Computed values

| crystal | space group | system | lab value | theory | cell volume per atom [Å³/atom] |
|---|---|---|---|---|---|
| BaPt₄Al intermetallic | F4̄3m, cubic | - | - | optB86b-vdW | 19 |
| zinc platinum gallium silicide Zn₄Pt₂GaSi | P6̄m2, hexagonal | - | - | DFT (r2SCAN) | 15 |
| Cu₂HgSiSTe₂Se | Cm, monoclinic | - | - | DFT (r2SCAN) | 24 |
| WNbMo₄ intermetallic | P3̄m1, trigonal | - | - | OFR2 | 16 |
| AgCdICl₂ | Cm, monoclinic | - | - | DFT (PBEsol) | 29 |
| cesium yttrium mercury bromide CsYHgBr₆ | P312, trigonal | under an applied pressure of 3 GPa | - | DFT (LDA) | 32 |
| BaPdZn₂Ga intermetallic | Imm2, orthorhombic | under an applied pressure of 2 GPa | - | r²SCAN+SOC | 21 |
| gallium aluminum oxide GaAlO₂ | R3̄m, rhombohedral | uniaxial [11̄00] strain of +2.4% | - | DFT (PBEsol) | 11 |
| titanium palladium germanide TiPdGe | P6̄2m, hexagonal | +2.4% (0001) biaxial strain | unstrained TiPdGe (P-62m): volume = 15.52 Å³/atom (293 K, diffraction) | DFT (LDA) | 15 |
| B2 LuZn | - | - | volume = 21.27 Å³/atom (diffraction) | LDA+U | 19 |
| TaW₃ intermetallic | P2/m, monoclinic | - | - | rMS-RPBEl | 16 |
| strontium palladium arsenide SrPdAs | P6₃/mmc, hexagonal | - | - | TM | 23 |
| Al7InO12 | Pm | - | - | DFT (r2SCAN) | 11 |
| Z-phase TaCrN | - | - | - | mBEEF | 11 |
| SiGe | P3m1, trigonal | - | - | DFT (PBEsol) | 21 |
| SrPbWO6 | P312 | - | - | DFT (PBEsol) | 15 |
| Mo₂Si₃C₅ | R3m, rhombohedral | - | - | DFT (PBEsol) | 11 |
| Nb₄VMo intermetallic | P3̄m1, trigonal | - | - | hybrid DFT (HSE06) | 17 |
| InGeI2Br | Cm | - | - | r²SCAN+rVV10 | 35 |
| indium gallium sulfide InGaS₂ | P2₁/m, monoclinic | +2.4% (010) biaxial strain | - | DFT (LDA) | 26 |
| GeS₂ | I4̄2d, tetragonal | -1.5% (001) biaxial strain | unstrained GeS2 (I-42d): volume = 22.88 Å³/atom (diffraction) | DFT (r2SCAN) | 24 |
| Ba2Sr2AsSbBr2 | P2/m | - | - | DFT (PBEsol) | 37 |
| Zn₄Al intermetallic | C2/m, monoclinic | - | - | PET-MAD-S 1.6 (machine-learned potential) | 15 |
| niobium vanadium boride NbVB₂ | Pmc2₁, orthorhombic | - | - | HISS | 10 |
| GaAl4P5 | I-4m2 | - | - | PET-OMAD-S+D3(BJ) (machine-learned potential) | 20 |
| strontium calcium ruthenium nitride Sr₃Ca₅Ru₂N₈ | P1, triclinic | - | - | DFT (PBEsol) | 16 |
| SnSiGe₂ | P3m1, trigonal | under an applied pressure of 4.5 GPa | - | GFN1-xTB (tight binding) | 24 |
| copper selenide Cu₂Se | Pn3̄m, cubic | - | Cu2Se (F-43m): volume = 16.60 Å³/atom (diffraction) | DFT (LDA) | 22 |
| BaSrSbF | P4/nmm, tetragonal | - | - | r²SCAN+D4 | 32 |
| TlCdInI6 | P312 | - | - | r²SCAN+rVV10 | 41 |
| Sr₂Ru₄Si₃Ge | Amm2, orthorhombic | - | - | DFT (r2SCAN) | 19 |
| Y5ScSe3S3 | Cm | - | - | DFT (PBEsol) | 21 |